Calculated properties

Calculations on NbWCo9Cu [R3m] with HSE06 (remark: doubtful: the cell isn't fully relaxed) yield a net magnetic moment μ of 1.36 μ_B/atom. With PBEsol, we obtain for GdNi2P2 [I4/mmm] a net magnetic moment μ of 1.38 μ_B/atom. Calculations on L12 Ni3Fe [Pm-3m] with LDA yield a net magnetic moment μ of 1.15 μ_B/atom. When it is measured, the saturation moment per atom is 1.183 μB (magnetic induction). With SCAN, we obtain for ZrMnGe [I4/mmm] a net magnetic moment μ of 0.81 μ_B/atom. Calculations on TiRhCoGe [R3m] (biaxially strained by +1.6% in the (0001) plane) with PBEsol yield a net magnetic moment μ of 0.00 μ_B/atom. Calculations on Mn2Fe2Pd3 [Imm2] (+4.5% shear, axes [100] and [010]) with r2SCAN (remark: doubtful: it relaxed to a cell whose proportions differ from the given one's by over 8%) yield a net magnetic moment μ of 2.06 μ_B/atom. Calculations on CoRu2Cu [P4/mmm] with LDA yield a net magnetic moment μ of 0.18 μ_B/atom. Calculations on TiPt6Ge6 [P6/mmm] with HISS yield a net magnetic moment μ of 0.16 μ_B/atom. With PBEsol, we obtain for TaMnCo6 [P4/mmm] (in the TaMnRh6 lattice) a net magnetic moment μ of 1.35 μ_B/atom. With PBEsol+SOC, we obtain for CeIrSn3 [I4mm] a net magnetic moment μ of 0.16 μ_B/atom. Calculations on Fe2NiZnC [P4/mmm] with PBEsol+SOC yield a net magnetic moment μ of 0.54 μ_B/atom. Calculations on Tm3PbB [Pm-3m] (in the Tm3PbC lattice) with r2SCAN yield a net magnetic moment μ of 1.11 μ_B/atom. Calculations on Co3Pt2Al3 [R-3m] (on the lattice of Co3Pt2Ni3) with r2SCAN yield a net magnetic moment μ of 0.63 μ_B/atom. With SCAN, we obtain for L10 PtFe (remark: not the ground state) a net magnetic moment μ of 0.00 μ_B/atom. Measurements on it find a net moment of 1.7 μB/atom. Calculations on U4ReOsAl6 [P-3m1] (ε_[0001] = +3%, uniaxial) with PBEsol yield a net magnetic moment μ of 0.67 μ_B/atom. Calculations on CoPt7 [Fm-3m] with PBEsol+SOC yield a net magnetic moment μ of 0.40 μ_B/atom. With vdW-DF2, we obtain for FeSi [P21/c] (ε_[100] = +1.6%, uniaxial) a net magnetic moment μ of 0.42 μ_B/atom. In the lab, unstrained FeSi (phase not stated) shows a saturation moment per atom of 0.1 μB (5 K, disordered alloy, per Fe atom, magnetisation measurements). With EV93, we obtain for B20 MnSi [P213] (+1.5% uniaxial strain along [001]) a net magnetic moment μ of 0.50 μ_B/atom. In the lab, unstrained MnSi (cubic B20, P213) shows a saturation moment per atom of 0.2 μB (single crystal, SQUID magnetometry). Calculations on CoNi3 [Pmmn] with r2SCAN yield a net magnetic moment μ of 1.01 μ_B/atom. When Co0.25Ni0.75 (alloy, fcc, Fm-3m) is measured, the saturation moment per atom is 0.876 μB (298 K). Calculations on Hf5Mn4Co [P4/mmm] (in the Hf5Ru4Co lattice) with PBEsol yield a net magnetic moment μ of 0.22 μ_B/atom. Calculations on Co3Pd4Ni [Pmm2] (ε_[010] = +0.5%, uniaxial) with HSE06 yield a net magnetic moment μ of 1.08 μ_B/atom. Calculations on Mn2AlB2 MAB phase [Cmmm] (biaxially strained by +1.2% in the (100) plane) with HSE06 yield a net magnetic moment μ of 0.20 μ_B/atom. With r2SCAN, we obtain for CoPt3 [Pm-3m] (spins up-up-down-down) a net magnetic moment μ of 0.00 μ_B/atom. Experimentally, Co0.25Pt0.75 (Pm-3m) has a saturation moment per atom of 0.61 μB. With HSE06, we obtain for NiO [I4/mmm] (UUD spin structure) a net magnetic moment μ of 0.33 μ_B/atom.